Computed values

Crystal  Space group  System  Theory  Volume [Å³/atom]  lab value
Ni2RhS4  Imma  -  r2SCAN+rVV10  15.3  -
ThMn2Si2  I4/mmm  -  r2SCAN  17.6  volume = 16.70 Å³/atom (diffraction)
CsCl-type ZrPt  -  -  r2SCAN  18.7  volume = 18.13 Å³/atom (diffraction)
Sr3Ga2P4  Pnnm  -  r2SCAN+rVV10  24.8  -
orthorhombic perovskite NaMgH3  -  -  r2SCAN+rVV10  10.9  volume = 11.39 Å³/atom (diffraction)
CaGe2O5  P-1  -  r2SCAN  11.4  volume = 11.35 Å³/atom (diffraction)
Hf3Co2In3  P-62m  -  PBEsol  18.0  -
Cu2CdGeSe3S  Cm  -  r2SCAN  22.2  -
MgSnAsP  I2_12_12_1  -  r2SCAN  26.3  -
Sr3TiVO7  I4mm  -  r2SCAN+U  12.8  -
AuIn5Se4S4  P-42m  -  r2SCAN+rVV10  26.5  -
Sc4BS3  Cmmm  -  r2SCAN  17.2  -
Ge2MoO5  P2_1/c  -  r2SCAN+rVV10  15.7  -
Fe2Pd5  C2/c  -  r2SCAN  14.4  -
ordered In1.5Al0.5O3  R3  -  r2SCAN  11.5  -
ordered MgTe0.75Se0.25  P-4m2  -  r2SCAN  31.8  -
SrZn2O3  Cmc21  -  PBEsol  14.0  -
SrNb2O4  Pbcm  -  r2SCANh  13.3  -
Rh5Pt4  I4/mmm  -  r2SCAN  14.5  -
spinel CdIn2S4  -  -  HSE06  23.2  volume = 22.48 Å³/atom (diffraction)
ordered CuIn0.5Ga0.5Te2  I-42m  -  r2SCAN  28.8  -
Fe3Co4Ge  Im-3m  -  r2SCAN  11.6  -
Co3B  I-4  -  r2SCAN  9.2  Co3B (Pnma): volume = 9.54 Å³/atom (diffraction)
Cu2MgSiSe3S  Pmn2_1  spin-paired calculation  r2SCAN+rVV10  20.8  -
Li4CrSbO6  C2  -  r2SCAN+U  9.2  -
Cs2CoSiO4  Cmc2_1  -  r2SCAN+U  18.6  volume = 18.46 Å³/atom (diffraction)
Na2Ta4O11  R-3c  -  r2SCAN  12.0  volume = 11.92 Å³/atom (293 K, diffraction)
Nb2Te  C2/m  -  r2SCAN  20.9  -
beta-BeO  -  -  r2SCAN  7.1  volume = 6.97 Å³/atom (diffraction)
Er5Ge3C  P6_3/mcm  -  r2SCAN  21.5  -
β-Ge3N4  P6_3/m  -  HSE06  12.3  -
CdI2-type GeI2  -  -  r2SCAN+rVV10  35.5  GeI2 (P-6m2): volume = 32.94 Å³/atom (diffraction)